{"compound": "Hf4VC5", "system": "(001) film, about 11 Å thick ({100} on the underlying cubic axes), with B for the outermost C", "method": "HSE", "work function [eV]": 5.04}
{"compound": "MgZn4O5", "space_group": "Immm", "system": "Cd substituting for Zn (site 1 of 2), 1 in 20", "method": "SevenNet-0 (machine-learned potential)", "substitution energy [eV]": 1.08}
{"compound": "ScZrZn3", "space_group": "#63", "method": "r²SCAN", "lattice constant a [Å]": 3.276, "lattice constant b [Å]": 25.52, "lattice constant c [Å]": 4.263, "density [g/cm³]": 6.195, "mean distance to the nearest neighbour [Å]": 2.645, "shortest distance between two atoms [Å]": 2.447}
{"compound": "Sc4RhNi2Zn", "space_group": "#166", "system": "Cd_Zn, 1-in-4 replacement", "method": "BEEF-vdW", "density of states within about 0.4 eV of the Fermi level [states/eV per atom]": 0.736}
{"compound": "Ti3GeN", "space_group": "#63", "system": "neutral Vac_Ti (14-fold site), 30 atoms per supercell", "method": "HSE", "density of states within about 0.4 eV of the Fermi level [states/eV per atom]": 0.396}
{"compound": "rock-salt InSe", "method": "r²SCAN", "volume [Å³/atom]": 25.2}
{"compound": "CoPt5", "space_group": "P4/mmm", "system": "(110) surface, 7.7 Å film", "method": "HSE", "net moment [μB/atom]": 0.59}
{"compound": "MgZrCo2", "space_group": "Fm-3m", "system": "(110) surface, 4.3 Å film", "method": "r²SCAN+rVV10", "work function [eV]": 3.85}
{"compound": "Pt5S5Se3Te2", "space_group": "P3m1", "system": "I substituting for Se (site 1 of 3), 1 in 9", "method": "HSE06+D3(BJ)", "remark": "doubtful: it relaxed to a cell whose proportions differ from the given one's by over 8%", "substitution energy [eV]": 0.64}
{"compound": "Y5Ge3", "space_group": "#69", "system": "In_Ge (9-fold site), 1-in-12 replacement", "method": "LDA", "remark": "doubtful: it includes the strain energy of another functional's geometry", "substitution energy [eV]": 1.16}
{"compound": "CaScAu4", "system": "(110) slab, ≈10 Å thick, Au → Cu substitution at the outermost Au sites", "method": "GGA-PBEsol", "density of states within about 0.2 eV of the Fermi level [states/eV per atom]": 0.596}
{"compound": "Hg2NbF6", "space_group": "P-31m", "method": "GGA-PBEsol", "volume [Å³/atom]": 16.7}
{"compound": "Rh5CoAl4(110) surface", "space_group": "#123", "system": "film thickness 6.3 Å", "method": "PBEsol+DMFT", "largest lasting moment of a d shell in the paramagnet [μB]": 1.878, "largest instantaneous moment of a d shell [μB]": 2.039}
{"compound": "MgCdZnSe3", "space_group": "#156", "system": "neutral Vac_Zn, 54 atoms per supercell", "method": "GGA-PBEsol", "remark": "doubtful", "net spin moment of the cell [μB]": 0.500, "largest spin moment on one atom [μB]": 0.061}
{"compound": "pyrite-type RuS2", "method": "GGA-PBEsol", "volume [Å³/atom]": 14.5, "lab value": "volume = 14.72 Å³/atom (diffraction)"}
{"compound": "CsLaTe2", "space_group": "#194", "method": "GGA-PBEsol", "shear modulus (Hill average) [GPa]": 14.14, "Young's modulus (Hill average) [GPa]": 36.01, "elastic constant C11 [GPa]": 42.45, "elastic constant C12 [GPa]": 17.73}
{"compound": "TaW4MoN6", "space_group": "#187", "system": "neutral C_i, 48 atoms per supercell", "method": "HSE", "density of states within about 0.4 eV of the Fermi level [states/eV per atom]": 0.305}
{"compound": "SrNiGe2(001) surface", "space_group": "#63", "system": "film thickness 8.3 Å", "method": "SevenNet-l3i5 (machine-learned potential)", "surface energy [J/m2]": 0.68}
{"compound": "thortveitite (Sc2Si2O7)", "space_group": "#12", "system": "Mn_Sc, 1-in-6 replacement", "method": "r²SCAN", "computed gap between filled and empty levels [eV]": 1.192}
{"compound": "Sc3ZrGa12", "space_group": "P4/mmm", "system": "neutral Ga vacancy (site 2 of 5), 32-atom cell", "method": "r²SCAN", "remark": "doubtful", "density of states within about 0.4 eV of the Fermi level [states/eV per atom]": 0.328}
{"compound": "Be4SeO7", "space_group": "#146", "method": "LDA", "remark": "doubtful: it includes the strain energy of another functional's geometry", "energy of mixing from BeO2 and BeSe2 in the Pa-3 structure [meV/atom]": 127.2}
{"compound": "V4AuC2S", "space_group": "P-6m2", "system": "Fe substituting for V (site 2 of 2), 1 in 16", "method": "optPBE-vdW", "remark": "doubtful: it includes the strain energy of another functional's geometry", "substitution energy [eV]": 1.41}
{"compound": "W3VS4Se4", "space_group": "#156", "method": "LDA", "density of states within about 0.4 eV of the Fermi level [states/eV per atom]": 0.200, "spin polarisation near the Fermi level [%]": -9.32, "largest spin moment on one atom [μB]": 0.686}
{"compound": "La2Pd6B(0001) surface", "space_group": "#166", "system": "film thickness 20.5 Å", "method": "r²SCAN", "density of states within about 0.2 eV of the Fermi level [states/eV per atom]": 0.325}
{"compound": "permingeatite (Cu3SbSe4)", "system": "Re_Cu (site 2 of 2), 1-in-12 replacement", "method": "MS-PBEl", "density of states within about 0.4 eV of the Fermi level [states/eV per atom]": 0.403}
{"compound": "SrCd6Ag4", "space_group": "P-6m2", "method": "r²SCAN", "density [g/cm³]": 8.056, "mean distance to the nearest neighbour [Å]": 2.848, "lattice constant a [Å]": 7.863, "lattice constant c [Å]": 4.595, "mean distance from Ag to its 8 nearest neighbours [Å]": 2.880}
{"compound": "Pd2Au", "space_group": "#139", "system": "Ga_Au, 1-in-9 replacement", "method": "BEEF-vdW", "remark": "doubtful: it includes the strain energy of another functional's geometry", "substitution energy [eV]": -1.32}
{"compound": "PdGeSe3", "space_group": "#12", "system": "Sb_Se (site 1 of 3), 1-in-18 replacement", "method": "GGA-PBEsol", "remark": "doubtful: it includes the strain energy of another functional's geometry", "substitution energy [eV]": 1.10}
{"compound": "Au7Al5", "space_group": "#12", "method": "HSE", "density of states within about 0.4 eV of the Fermi level [states/eV per atom]": 0.211}
{"compound": "MgCdZn2Se4", "space_group": "#25", "method": "r²SCAN", "lattice constant a [Å]": 4.121, "lattice constant b [Å]": 4.126, "lattice constant c [Å]": 11.79}
{"compound": "InGa2PAs2", "space_group": "#156", "system": "Se_P (site 2 of 2), 1-in-8 replacement", "method": "r²SCAN", "remark": "doubtful", "substitution energy [eV]": 0.18}
{"compound": "pyrite-type GeN2(110) surface", "system": "film thickness 9.9 Å", "method": "MS-B86bl", "surface energy [J/m2]": 2.26}